First-principles data

formula	symmetry	case	lab value	method	remark	result
Na₂H₈AsPO₁₀	Pm, no. 6	at p = 3 GPa	-	r2SCAN	-	first-shell O bond distance (max.) 1.799 Å; relative change in volume ΔV/V0 -6.745 %
Sc₂SbFeO₆	Cm, no. 8	-	-	PBE	doubtful: it includes the strain energy of another functional's geometry	formation energy from the elements -2.27 eV/atom
O3-type NaVS₂	-	-	-	LDA	not the ground state	DOS within ~0.2 eV of EF 1.116 states/eV per atom; average vF 0.953 10⁵ m/s; spin polarization P close to the Fermi level 85.96 %; largest single-site spin moment (m_max) 1.692 Bohr magnetons
Ba₂TiPbO₆	Fm3̄m, no. 225	-	-	PBE+U	-	cell volume per atom 14.6 Å^3/atom
wurtzite indium(III) phosphide	P6₃mc, no. 186	-	InP (P63mc): band gap 1.42 eV (nanostructure, 300 K, photoluminescence)	PBEsol	-	calculated Eg^dir 0.637 eV
pyrite-type magnesium peroxide	-	+1% (110) biaxial strain, out-of-plane dimension fixed	-	PET-MAD-S 1.6 (machine-learned potential)	-	strain-induced change in total energy 1.842 meV/atom; average in-plane stress (tensile positive) 3.076 GPa
lithium chloride	P6₃mc, no. 186	strained +4.5% in shear between [0001] and [112̄0]	unstrained LiCl (Fm-3m): static permittivity 11.95	PBEsol	-	low-frequency dielectric constant 4.6
Al₂SeTe₂	R3̄m, no. 166	-	-	LDA	-	DOS within ~0.2 eV of EF 0.297 states/eV per atom
MnFe₃Pt₂Pd₂	Pmmm, no. 47	-2.4% uniaxial deformation along [100]	-	PBEsol	-	a-axis lattice constant 3.563 Å; b lattice parameter 3.914 Å; c lattice constant 7.729 Å; volumetric mass density 12.71 g cm⁻³; average distance from each atom to its closest neighbor 2.597 Å; shortest center-to-vertex distance in the Mn coordination polyhedron 2.562 Å
Sc2PBr	P4/mmm	at 12 GPa	-	PET-MAD-S 1.6 (machine-learned potential)	-	cell volume per atom 16.7 Å^3/atom
LuMnHg₂	P4/mmm, no. 123	(100) biaxial strain, ε = +2%	-	PBEsol	-	c lattice constant 6.950 Å; volumetric mass density 12.91 g cm⁻³; average distance from each atom to its closest neighbor 2.926 Å; shortest center-to-vertex distance in the Mn coordination polyhedron 2.869 Å; first-shell Mn bond distance (max.) 2.869 Å; εzz (z normal to the (100) plane) -2.750 %
ScTaCl8	P2	-	-	PET-OMat-S+D3(BJ) (machine-learned potential)	-	arithmetic mean of the Voigt and Reuss shear moduli 6.41 GPa; VRH-averaged elastic modulus E 16.37 GPa; polycrystalline Poisson's ratio ν (Hill average) 0.278